We ran HSE06 hybrid DFT on Ag2Ga2SeSTe2 (C2) (-0.5% biaxial strain in the (001) plane) and found that its unit cell dimension a is 12.75 Å, its cell length b is 6.267 Å, its c lattice constant is 6.054 Å, its ρ_calc is 5.577 g/cc, its avg. NN distance rNN is 2.476 Å and its shortest Se–X distance (X in the first shell) is 2.442 Å.
We ran r2SCAN meta-GGA on MgHfRuRh (F-43m) and found that its unit cell dimension a is 6.324 Å, its ρ_calc is 10.69 g/cc and its avg. NN distance rNN is 2.738 Å.
When Cu3Au-type NbIr3 is calculated with r2SCAN meta-GGA, the unit cell dimension a is 3.899 Å, the ρ_calc is 18.75 g/cc, the avg. NN distance rNN is 2.757 Å, the shortest Nb–X distance (X in the first shell) is 2.757 Å and the longest Nb bond length in the first coordination shell is 2.757 Å. In the lab, NbIr3 (Pm-3m) shows a = 3.89 Å (L1_2) and a density of 18.8 g/cm³ (L12).
When InAl2GaAs2Sb2 (Pm) (-0.75% biaxial strain in the (010) plane) is calculated with r2SCAN meta-GGA, the unit cell dimension a is 6.928 Å, the cell length b is 4.280 Å, the c lattice constant is 7.291 Å, the ρ_calc is 4.853 g/cc, the avg. NN distance rNN is 2.530 Å and the shortest As–X distance (X in the first shell) is 2.428 Å.
When CdHgZnTe3 (P3m1, no. 156) is calculated with r2SCAN meta-GGA, the unit cell dimension a is 4.528 Å, the c lattice constant is 11.16 Å, the ρ_calc is 6.378 g/cc and the avg. NN distance rNN is 2.747 Å.
When InGa2Al (Pmmm, no. 47) is calculated with r2SCAN meta-GGA, the unit cell dimension a is 2.993 Å, the cell length b is 3.071 Å, the c lattice constant is 8.589 Å, the ρ_calc is 5.916 g/cc and the avg. NN distance rNN is 2.827 Å.
We ran HSE06 hybrid DFT on β-HfMo2O8 (C2/c) (-1.5% uniaxial strain along [100]) and found that its unit cell dimension a is 11.16 Å, its cell length b is 8.116 Å, its c lattice constant is 7.451 Å, its ρ_calc is 5.779 g/cc, its avg. NN distance rNN is 1.815 Å and its shortest Mo–X distance (X in the first shell) is 1.659 Å. Measurements on HfMo2O8 (C2/c) find a = 11.414, b = 7.91, c = 7.439 Å (powder X-ray diffraction, on the paper's own axes).
We ran r2SCAN meta-GGA on InGa3Al2N6 (C222, no. 21) and found that its unit cell dimension a is 4.539 Å, its cell length b is 13.61 Å, its c lattice constant is 4.536 Å, its ρ_calc is 5.477 g/cc and its avg. NN distance rNN is 1.935 Å.
We ran HSE06 hybrid DFT on In3Al2P4Sb (Imm2, no. 44) (+0.8% [100] uniaxial strain) and found that its unit cell dimension a is 4.159 Å, its cell length b is 4.151 Å, its c lattice constant is 29.20 Å, its ρ_calc is 4.244 g/cc, its avg. NN distance rNN is 2.495 Å and its shortest In–X distance (X in the first shell) is 2.552 Å.
When B1 InP is calculated with r2SCAN meta-GGA, the unit cell dimension a is 5.495 Å, the ρ_calc is 5.835 g/cc, the avg. NN distance rNN is 2.748 Å, the shortest In–X distance (X in the first shell) is 2.748 Å and the longest In bond length in the first coordination shell is 2.748 Å. Experimentally, InP (F-43m) has a density of 4.8 g/cm³ (given as specific gravity).
When CaMg2Pd2 (I4/mmm) is calculated with r2SCAN meta-GGA, the unit cell dimension a is 4.192 Å, the c lattice constant is 11.86 Å, the ρ_calc is 4.807 g/cc, the avg. NN distance rNN is 2.764 Å and the average nearest-neighbor distance around Pd (CN = 5) is 2.660 Å.
We ran DFT (PBEsol) on Gd2Si2O7 (C2/m) (at 20 GPa) and found that its unit cell dimension a is 6.857 Å, its cell length b is 7.919 Å, its c lattice constant is 4.617 Å, its ρ_calc is 6.452 g/cc, its avg. NN distance rNN is 1.711 Å and its shortest O–X distance (X in the first shell) is 1.586 Å. Experiment gives Gd2Si2O7 (Pna21) at ambient pressure a density of 5.33 g/cm³ (directly measured density).
We ran r2SCAN meta-GGA on Sn2Si2CGe3 (Cm, no. 8) and found that its unit cell dimension a is 13.07 Å, its cell length b is 3.920 Å, its c lattice constant is 6.802 Å, its ρ_calc is 5.059 g/cc, its avg. NN distance rNN is 2.226 Å and its angle between the a and c axes of the conventional cell is 99.52 degrees.
We ran HSE06 hybrid DFT on LaTaO4 (Cmc21, no. 36) (ε_biax = +3% in the (100) plane) and found that its unit cell dimension a is 3.887 Å, its cell length b is 15.24 Å, its c lattice constant is 5.805 Å, its ρ_calc is 7.412 g/cc, its avg. NN distance rNN is 2.031 Å and its shortest La–X distance (X in the first shell) is 2.400 Å. When LaTaO4 (Cmc21) is measured, a = 3.948, b = 14.688, c = 5.679 Å (diffraction, on the paper's own axes).
When Ta2NbGe6 (C222, no. 21) is calculated with r2SCAN meta-GGA, the unit cell dimension a is 4.973 Å, the cell length b is 8.613 Å, the c lattice constant is 6.755 Å, the ρ_calc is 10.22 g/cc and the avg. NN distance rNN is 2.661 Å.
We ran r2SCAN meta-GGA on Al3P2As (Imm2, no. 44) (at a pressure of 3 GPa) and found that its unit cell dimension a is 3.875 Å, its cell length b is 11.62 Å, its c lattice constant is 5.478 Å, its ρ_calc is 2.932 g/cc, its avg. NN distance rNN is 2.357 Å and its shortest Al–X distance (X in the first shell) is 2.345 Å.
We ran r2SCAN meta-GGA on NaK2Cl3 (I4/mmm, no. 139) and found that its unit cell dimension a is 4.337 Å, its c lattice constant is 18.14 Å, its ρ_calc is 2.020 g/cc and its avg. NN distance rNN is 2.943 Å.
We ran r2SCAN meta-GGA on Zr2Se (Cmcm, no. 63) and found that its unit cell dimension a is 3.508 Å, its cell length b is 6.084 Å, its c lattice constant is 12.33 Å, its ρ_calc is 6.595 g/cc, its avg. NN distance rNN is 2.774 Å and its average nearest-neighbor distance around Se (CN = 6) is 2.774 Å.
We ran r2SCAN meta-GGA on kesterite-type Ag2ZnGeS4 and found that its unit cell dimension a is 5.743 Å, its c lattice constant is 10.42 Å, its ρ_calc is 4.660 g/cc and its avg. NN distance rNN is 2.326 Å. In the lab, Ag2ZnGeS4 (tetragonal) shows a density of 4.6799 g/cm³ (calculated from X-ray lattice parameters).
We ran r2SCAN meta-GGA on La4Ru4Si3Ge (I4mm, no. 107) (at a pressure of 0.5 GPa) and found that its unit cell dimension a is 6.029 Å, its c lattice constant is 14.26 Å, its ρ_calc is 7.154 g/cc, its avg. NN distance rNN is 2.650 Å, its shortest La–X distance (X in the first shell) is 3.073 Å and its longest La bond length in the first coordination shell is 3.728 Å.
When Ga4PAs2Sb (I-4, no. 82) (-2% [110] uniaxial strain) is calculated with HSE06 hybrid DFT, the unit cell dimension a is 5.687 Å, the c lattice constant is 11.57 Å, the ρ_calc is 5.164 g/cc, the avg. NN distance rNN is 2.432 Å, the shortest As–X distance (X in the first shell) is 2.441 Å and the longest As bond length in the first coordination shell is 2.489 Å.
When InAlSTe (Pm) is calculated with DFT (PBEsol), the unit cell dimension a is 4.690 Å, the cell length b is 4.039 Å, the c lattice constant is 10.78 Å, the ρ_calc is 4.904 g/cc, the avg. NN distance rNN is 2.546 Å and the angle between the a and c axes of the conventional cell is 90.91 degrees.
We ran r2SCAN meta-GGA on PtNi3O6 (R3, no. 146) and found that its unit cell dimension a is 4.992 Å, its c lattice constant is 13.49 Å, its ρ_calc is 7.997 g/cc and its avg. NN distance rNN is 1.929 Å.
We ran r2SCAN meta-GGA on VCoGa2 (P4/mmm, no. 123) and found that its unit cell dimension a is 2.753 Å, its c lattice constant is 6.676 Å, its ρ_calc is 8.180 g/cc and its avg. NN distance rNN is 2.511 Å.